Crystal & Space group & System & Functional & Remark & Result & expt. \\
\hline
Ag2UO4 & I4/mmm & - & HSE06 hybrid DFT & - & calculated minimum direct energy gap 2.952 eV; directionally averaged hole effective mass (harmonic mean) 1.175 mₑ & - \\
Br$_{5}$ClCs$_{2}$Sn & #107 & - & LAK & doubtful: it includes the strain energy of another functional's geometry & enthalpy of formation -1.65 eV/atom & - \\
V2TiZr2N5 & R3m & - & PBEsol+DMFT & - & largest screened d-shell local moment in the paramagnetic phase 1.524 μ_B; maximum instantaneous local moment of a d shell 2.219 μ_B; quasi-particle mass in units of the bare band mass 3.048 & - \\
C$_{16}$H$_{8}$F$_{2}$N$_{2}$O$_{2}$ & #14 & - & HSE06+D3(BJ) & - & calculated minimum direct energy gap 1.693 eV & C16H8F2N2O2 (P21/c): optical gap = 1.66 eV (film, 20 nm, UV-vis absorption) \\
C$_{20}$H$_{10}$N$_{2}$ & #2 & at 6 GPa & HSE06+D3(BJ) & - & calculated minimum direct energy gap 1.097 eV; directionally averaged hole effective mass (harmonic mean) 1.842 mₑ & - \\
MoN$_{3}$Ti$_{2}$ & #71 & - & DFT-LDA & - & enthalpy of formation -1.90 eV/atom & - \\
Cr$_{3}$Ge & #225 & - & LDA+SOC & - & net magnetization 0.00 μB per atom & - \\
Al6CoPtRu4 & P4/mmm & - & PET-OMat-S (machine-learned potential) & - & cell volume per atom 13.4 Å3/atom & - \\
zirconium disulphide (ZrS$_{2}$) & - & sheet & DFT (PBEsol) & - & directionally averaged hole effective mass (harmonic mean) 0.244 mₑ & - \\
Al$_{6}$Cu$_{2}$NiPt & #156 & - & DFT (PBEsol) & - & enthalpy of formation -0.51 eV/atom & - \\
Au$_{2}$GeSe$_{3}$ & #44 & - & HSE06 hybrid DFT & - & calculated bandgap 0.00 eV & - \\
auric chloride (AuCl$_{3}$) & #14 & ε_[100] = -0.5%, uniaxial & rev-vdW-DF2 & - & strain energy 0.041 meV/atom; axial stress under uniaxial loading (tensile positive) -0.077 GPa & - \\